First-principles data

At the r²SCAN level, orthorhombic Ba2Pt3Ge5 (#72) shows a volume per atom of 21.2 A^3/atom.
At the r²SCAN+U level, rhombohedral NiCr15O24 (#146) shows a volume per atom of 9.7 A^3/atom.
According to r²SCAN+rVV10, orthorhombic Sr5Sn2Sb6 (#55) has a volume per atom of 34.3 A^3/atom.
According to r²SCAN, GdTbO2Se (P3m1) has a volume per atom of 17.8 A^3/atom.
According to r²SCAN, tetragonal Ni9RuGa2 (#123) has a volume per atom of 11.2 A^3/atom.
At the r²SCAN level, monoclinic CaPdGe3 (#10) shows a volume per atom of 20.1 A^3/atom.
According to r²SCAN, Li3Eu2NbN4 (C2/c) has a volume per atom of 13.8 A^3/atom.
According to r²SCAN+rVV10, orthorhombic Cs3FeSe3 (#64) has a volume per atom of 36.8 A^3/atom.
According to r²SCAN, monoclinic ZrCuZn11 (#12) has a volume per atom of 14.3 A^3/atom.
At the r²SCAN+U+rVV10 level, TlCu2OsCl8 (P-1) shows a volume per atom of 24.2 A^3/atom.
At the r²SCAN+U level, tetragonal LiGdCu2F8 (#97) shows a volume per atom of 11.9 A^3/atom.
At the r²SCAN+U level, Cu2NiF5 (Cmcm) shows a volume per atom of 12.8 A^3/atom.
According to r²SCAN, hexagonal Zr4AgC3 (#194) has a volume per atom of 15.3 A^3/atom.
According to r²SCAN, tetragonal AmCmV2O8 (#119) has a volume per atom of 14.3 A^3/atom.
At the r²SCAN+U level, monoclinic Rb2Y2NpO6 (#12) shows a volume per atom of 19.0 A^3/atom.
At the r²SCAN level, tetragonal NiPt4Cu3 (#139) shows a volume per atom of 13.4 A^3/atom.
According to r²SCAN, cubic V6RhAl (#200) has a volume per atom of 13.4 A^3/atom.
According to r²SCAN, monoclinic MnSc2S4 (#12) has a volume per atom of 20.2 A^3/atom. Experiment gives MnSc2S4 (Fd-3m) a volume of 21.30 Å³/atom (diffraction).
According to r²SCAN, trigonal Ba6NiZn (#163) has a volume per atom of 52.3 A^3/atom.
At the r²SCAN level, monoclinic Ra2SrPaO6 (#12) shows a volume per atom of 18.4 A^3/atom.
According to r²SCAN+rVV10, monoclinic Rb2SrUTe4 (#10) has a volume per atom of 39.6 A^3/atom.
At the r²SCAN+rVV10 level, monoclinic Tl4OIF (#11) shows a volume per atom of 29.0 A^3/atom.
At the r²SCAN level, orthorhombic La2ZnSi3 (#69) shows a volume per atom of 21.8 A^3/atom.
At the r²SCAN+rVV10 level, Li2PtBr6 (P-31m) shows a volume per atom of 25.5 A^3/atom.
According to r²SCAN, tetragonal TiV2PtN (#123) has a volume per atom of 12.7 A^3/atom.
At the r²SCAN level, Ca2Ni2In (Immm) shows a volume per atom of 20.8 A^3/atom.
At the r²SCAN level, orthorhombic Y4Al5Si6 (#36) shows a volume per atom of 19.8 A^3/atom.
At the r²SCAN level, rhombohedral Ra2CaC6O6N6 (#148) shows a volume per atom of 12.8 A^3/atom.
According to r²SCAN, Rb2LiInH6 (Fm-3m) has a volume per atom of 14.4 A^3/atom.
According to r²SCAN, tetragonal Sc5PtZn4 (#123) has a volume per atom of 18.3 A^3/atom.
At the r²SCAN+rVV10 level, monoclinic NaCuCrTe3 (#11) shows a volume per atom of 25.1 A^3/atom.
At the r²SCAN level, hexagonal TiTaGaC (#187) shows a volume per atom of 13.8 A^3/atom.